CoIrSi₂ (Pmn2₁, no. 31) by MACE-MPA-0 (machine-learned potential) (remark: doubtful: it relaxed to a cell whose proportions differ from the given one's by over 8%) => Voigt–Reuss–Hill shear modulus 89.95 GPa, Hill-averaged Young's modulus 232.7 GPa, Γ-point frequency of the computational cell's topmost phonon branch 458.1 cm-1, mixing energy relative to IrSi and CoSi in the Pnma structure 3.332 meV/atom
BiSbSeTe2 (C2/m) by PET-MAD-S 1.6+D3(BJ) (machine-learned potential) => Voigt–Reuss–Hill shear modulus 19.89 GPa, Hill-averaged Young's modulus 50.10 GPa, Poisson's ratio (Voigt–Reuss–Hill average) 0.260
Al4As3P (P-43m) by PET-OMAD-S (machine-learned potential) => Voigt–Reuss–Hill shear modulus 37.25 GPa, Hill-averaged Young's modulus 95.09 GPa, Γ-point frequency of the computational cell's topmost phonon branch 390.8 cm-1, mixing energy relative to AlP and AlAs in the F-43m structure 3.763 meV/atom, Poisson's ratio (Voigt–Reuss–Hill average) 0.276, estimated Vickers hardness (empirical correlation) 5.625 GPa
ordered In₀.₇₅Ga₀.₂₅Sb (Cm, no. 8) by PET-MAD-S 1.6 (machine-learned potential) => Voigt–Reuss–Hill shear modulus 22.39 GPa, Hill-averaged Young's modulus 57.37 GPa, Poisson's ratio (Voigt–Reuss–Hill average) 0.281, estimated Vickers hardness (empirical correlation) 3.381 GPa, polycrystalline longitudinal sound velocity 3.625 km/s, aggregate shear-wave velocity VS 2.000 km/s
Ti₄CoIrNi₂Si₄ (Pm, no. 6) by MACE-MPA-0 (machine-learned potential) => Voigt–Reuss–Hill shear modulus 82.46 GPa, Hill-averaged Young's modulus 213.2 GPa, Γ-point frequency of the computational cell's topmost phonon branch 401.8 cm-1, mixing energy relative to Ti₂IrNiSi₂ and Ti₂CoNiSi₂ in the P21/m structure 6.539 meV/atom
CsRbGa₂S₄ (C2, no. 5) by PBE => Voigt–Reuss–Hill shear modulus 6.18 GPa, Hill-averaged Young's modulus 16.14 GPa
Pb₃GeSi₈ (Cm, no. 8) by MACE-MPA-0 (machine-learned potential) => Voigt–Reuss–Hill shear modulus 23.87 GPa, Hill-averaged Young's modulus 63.35 GPa, Γ-point frequency of the computational cell's topmost phonon branch 401.8 cm-1
ordered Ge₂.₅Si₀.₅N₄ (I-4, no. 82) by PET-MAD-S 1.6 (machine-learned potential) => Voigt–Reuss–Hill shear modulus 117.6 GPa, Hill-averaged Young's modulus 299.3 GPa, elastic modulus C11 307.0 GPa, elastic modulus C12 175.2 GPa, elastic modulus C13 174.6 GPa, elastic modulus C33 313.3 GPa
MgZnCdHgSe₄ (Pm, no. 6) by PBE => Voigt–Reuss–Hill shear modulus 17.18 GPa, Hill-averaged Young's modulus 45.89 GPa, Γ-point frequency of the computational cell's topmost phonon branch 280.3 cm-1, mixing energy relative to MgCd₂HgSe₄ and MgZn₂HgSe₄ in the Pmm2 structure 1.766 meV/atom, Poisson's ratio (Voigt–Reuss–Hill average) 0.336, polycrystalline longitudinal sound velocity 3.586 km/s
Ba3Zr2Nb2O12 (R-3m) by SevenNet-l3i5 (machine-learned potential) => Voigt–Reuss–Hill shear modulus 90.65 GPa, Hill-averaged Young's modulus 228.6 GPa, elastic modulus C11 274.2 GPa, elastic modulus C12 96.77 GPa, elastic modulus C13 108.5 GPa, elastic modulus C33 258.9 GPa
PtPdTe₄ (P2₁/c, no. 14) by PBEsol => Voigt–Reuss–Hill shear modulus 28.06 GPa, Hill-averaged Young's modulus 76.82 GPa, Poisson's ratio (Voigt–Reuss–Hill average) 0.369, polycrystalline longitudinal sound velocity 3.781 km/s, aggregate shear-wave velocity VS 1.723 km/s, Debye temperature from elastic wave velocities 201.1 K
Y₄Ni₃PtSb₄ (P-43m, no. 215) by r2SCAN+rVV10 => Voigt–Reuss–Hill shear modulus 59.90 GPa, Hill-averaged Young's modulus 150.6 GPa, Γ-point frequency of the computational cell's topmost phonon branch 220.9 cm-1, mixing energy relative to YNiSb and YPtSb in the F-43m structure 10.48 meV/atom, Poisson's ratio (Voigt–Reuss–Hill average) 0.257, polycrystalline longitudinal sound velocity 4.854 km/s
Sc2InGaO6 (R3) by MACE-MPA-0 (machine-learned potential) => Voigt–Reuss–Hill shear modulus 70.91 GPa, Hill-averaged Young's modulus 185.6 GPa, Γ-point frequency of the computational cell's topmost phonon branch 612.4 cm-1, mixing energy relative to ScInO₃ and ScGaO₃ in the R32 structure 1.274 meV/atom, Poisson's ratio (Voigt–Reuss–Hill average) 0.309, polycrystalline longitudinal sound velocity 7.006 km/s
zinc-blende Si₀.₅Ge₀.₅ by GFN1-xTB (tight binding) => Voigt–Reuss–Hill shear modulus 38.85 GPa, Hill-averaged Young's modulus 99.63 GPa, elastic modulus C11 114.0 GPa, elastic modulus C12 57.39 GPa, elastic modulus C44 48.02 GPa, Poisson's ratio (Voigt–Reuss–Hill average) 0.282
La₃Au₄Sn₄ (Immm, no. 71) by PET-MAD-S 1.6 (machine-learned potential) => Voigt–Reuss–Hill shear modulus 29.43 GPa, Hill-averaged Young's modulus 77.65 GPa, Γ-point frequency of the computational cell's topmost phonon branch 178.8 cm-1
Sn₃PbSeS₃ (P4/mmm, no. 123) by r²SCAN => Voigt–Reuss–Hill shear modulus 31.51 GPa, Hill-averaged Young's modulus 79.95 GPa, Poisson's ratio (Voigt–Reuss–Hill average) 0.269, polycrystalline longitudinal sound velocity 4.094 km/s, aggregate shear-wave velocity VS 2.302 km/s, Debye temperature from elastic wave velocities 258.1 K
InGaAl₁₀As₁₂ (Amm2, no. 38) by SevenNet-l3i5 (machine-learned potential) => Voigt–Reuss–Hill shear modulus 30.52 GPa, Hill-averaged Young's modulus 78.82 GPa, Γ-point frequency of the computational cell's topmost phonon branch 359.0 cm-1, mixing energy relative to GaAl₅As₆ and InAl₅As₆ in the Pmm2 structure -0.077 meV/atom, Poisson's ratio (Voigt–Reuss–Hill average) 0.291, estimated Vickers hardness (empirical correlation) 4.609 GPa
FeCoNi (Imm2, no. 44) by EAM (force field) => Voigt–Reuss–Hill shear modulus 53.89 GPa, Hill-averaged Young's modulus 144.9 GPa, Poisson's ratio (Voigt–Reuss–Hill average) 0.344, polycrystalline longitudinal sound velocity 5.146 km/s, aggregate shear-wave velocity VS 2.507 km/s, Debye temperature from elastic wave velocities 374.8 K [observed: FeCoNi (alloy, Fm-3m): shear modulus = 65 GPa (isotropic average from single-crystal sound velocities), Young's modulus = 174 GPa (isotropic average from single-crystal sound velocities), Poisson's ratio = 0.34 (isotropic average from single-crystal sound velocities)]
Fe₂CoPt₂Mn₃ (C2/m, no. 12) by MACE-MPA-0 (machine-learned potential) => Voigt–Reuss–Hill shear modulus 72.24 GPa, Hill-averaged Young's modulus 184.3 GPa, Γ-point frequency of the computational cell's topmost phonon branch 248.3 cm-1
SnGeSb₄Se₈ (Cm, no. 8) by PET-OMAD-S+D3(BJ) (machine-learned potential) => Voigt–Reuss–Hill shear modulus 22.94 GPa, Hill-averaged Young's modulus 57.63 GPa
diamond-cubic Ge (Fd-3m) by MACE-MPA-0 (machine-learned potential) => Voigt–Reuss–Hill shear modulus 42.88 GPa, Hill-averaged Young's modulus 107.8 GPa, elastic modulus C11 113.8 GPa, elastic modulus C12 53.97 GPa, elastic modulus C44 54.61 GPa, Poisson's ratio (Voigt–Reuss–Hill average) 0.257 [observed: shear modulus = 54.6 GPa, Young's modulus = 138 GPa, C11 = 128.53 GPa (single crystal, 293 K, high purity), C12 = 48.23 GPa (single crystal, 298 K), C44 = 67 GPa (diamond, single crystal), Poisson's ratio = 0.278 (cubic)]
Sc₃In₂GaN₆ (R3, no. 146) by PBE => Voigt–Reuss–Hill shear modulus 52.16 GPa, Hill-averaged Young's modulus 138.5 GPa, Γ-point frequency of the computational cell's topmost phonon branch 599.2 cm-1, mixing energy relative to ScInN₂ and ScGaN₂ in the P3m1 structure -7.052 meV/atom, Poisson's ratio (Voigt–Reuss–Hill average) 0.328, polycrystalline longitudinal sound velocity 6.413 km/s
Hf₂Sn₂Te₃SSe₄ (P1, no. 1) by PET-OMat-S (machine-learned potential) => Voigt–Reuss–Hill shear modulus 5.55 GPa, Hill-averaged Young's modulus 14.04 GPa, Γ-point frequency of the computational cell's topmost phonon branch 338.3 cm-1, mixing energy relative to HfSnS₂Se₂ and HfSnTe₂Se₂ in the C2 structure 2.778 meV/atom, Poisson's ratio (Voigt–Reuss–Hill average) 0.265, polycrystalline longitudinal sound velocity 1.867 km/s
spinel cadmium chromium sulfide (Fd-3m, no. 227) by r2SCAN+rVV10 => Voigt–Reuss–Hill shear modulus 33.61 GPa, Hill-averaged Young's modulus 89.94 GPa, elastic modulus C11 120.9 GPa, elastic modulus C12 78.42 GPa, elastic modulus C44 45.74 GPa, largest single-site spin moment (m_max) 2.791 μ_B [observed: ordered moment = 3 μB (normal cubic spinel, single crystal, for Cr, 2 K, SQUID magnetometry)]